Calculated properties

Q: What does B3PW91 give for Al3NP2 (P3m1) (-3% (0001) biaxial strain)?
A: The computed min. direct gap is 1.093 eV.

Task: estimate the HSE06 result for AcLaTl2Se3S (Pm).
Answer: computed energy gap 2.46 eV

Q: What does optB88-vdW give for Pt (R-3m)?
A: The density of states within about 0.2 eV of the Fermi energy is 1.967 states/eV per atom and the mean carrier speed at the Fermi energy is 3.288 10⁵ m/s.

Q: What does PET-OMAD-S (machine-learned potential) give for Zr2Si2TeSe (P4mm)?
A: The bulk elastic modulus is 82 GPa.

Q: What does r2SCAN+rVV10 give for Sc2InS (R-3m)?
A: The E_form is -1.39 eV per atom.

Task: estimate the SevenNet-0+D3(BJ) (machine-learned potential) result for AcScSO6 (P312).
Answer: VRH shear modulus G 43.20 GPa, E_Hill 115.7 GPa, elastic tensor component C11 229.9 GPa, elastic tensor component C12 132.2 GPa, elastic tensor component C13 72.84 GPa and elastic tensor component C33 135.2 GPa

Task: estimate the r2SCAN+D3(BJ)-ATM result for RbLuRuH6 (F-43m).
Answer: average volume per atom 11.0 A^3/atom

Q: What does DD-r2SCANH give for CsInCl3 (R-3)?
A: The computed energy gap is 3.50 eV.
In experiments on CsInCl3 (charge-ordered distorted double perovskite, I4/m), the optical gap is 2.9 eV (300 K, optical absorbance in diamond anvil cell).